Calculated properties

AuCuRb2Se2 (C2/m)
functional: DFT (LDA)
calculated band gap: 1.2 eV

rhombohedral perovskite lanthanum aluminate, -1.2% uniaxial strain along [1-100]
functional: DFT-PBEsol
volume: 11 Å³ per atom
lab value: unstrained LaAlO3 (R-3c): volume 11.05 Å³/atom (diffraction)